Simulation summary

According to hybrid DFT (HSE06), BaIn2H2 (space group P-3m1) (remark: without LO-TO splitting) has a maximum zone-center phonon frequency (no LO-TO splitting) of 1267 cm-1.
According to rVV10, TiMnTe4 (space group No. 164) (under an applied pressure of 1 GPa) (remark: without LO-TO splitting) has a maximum zone-center phonon frequency (no LO-TO splitting) of 265 cm-1.
At the MACE-MPA-0+D3(BJ) (machine-learned potential) level, Y2PdZnO6 (space group R-3) (remark: without LO-TO splitting) shows a maximum zone-center phonon frequency (no LO-TO splitting) of 601 cm-1.
At the DFT-PBEsol level, LaBiO2S (space group No. 107) (remark: without LO-TO splitting) shows a maximum zone-center phonon frequency (no LO-TO splitting) of 452 cm-1.
At the DFT (r2SCAN) level, V5Ge (space group No. 65) (under an applied pressure of 10 GPa) (remark: without LO-TO splitting) shows a maximum zone-center phonon frequency (no LO-TO splitting) of 357 cm-1.
According to DFT (r2SCAN), HfSiO4 (space group No. 141) (shear strain of +1.5% between the [110] and [001] directions) (remark: without LO-TO splitting) has a maximum zone-center phonon frequency (no LO-TO splitting) of 1033 cm-1. Measurements on unstrained HfSiO4 (I41/amd) find a highest zone-centre phonon of 1018 cm⁻¹ (Raman spectroscopy).
At the DFT (r2SCAN) level, PdAu2AgIn (space group No. 156) (remark: without LO-TO splitting) shows a maximum zone-center phonon frequency (no LO-TO splitting) of 167 cm-1.
According to DFT-PBEsol, TiVNb6 (space group No. 123) (remark: without LO-TO splitting) has a maximum zone-center phonon frequency (no LO-TO splitting) of 231 cm-1.
According to r2SCAN+D3(BJ)-ATM, ordered Cd0.5Mg0.5S (space group No. 31) (+2.4% axial strain in the [001] direction) (remark: without LO-TO splitting) has a maximum zone-center phonon frequency (no LO-TO splitting) of 357 cm-1.
According to DFT-PBEsol, CdSnSe2 (space group P4/mmm) (on the lattice of PbSnSe2) (remark: without LO-TO splitting) has a maximum zone-center phonon frequency (no LO-TO splitting) of 92 cm-1.
At the MACE-MPA-0 (machine-learned potential) level, BaBe2P2 (space group I4/mmm) (remark: without LO-TO splitting) shows a maximum zone-center phonon frequency (no LO-TO splitting) of 565 cm-1.
According to PET-OMAD-S (machine-learned potential), Cs2K2Cd2Te3Se (space group No. 5) (remark: without LO-TO splitting) has a maximum zone-center phonon frequency (no LO-TO splitting) of 227 cm-1.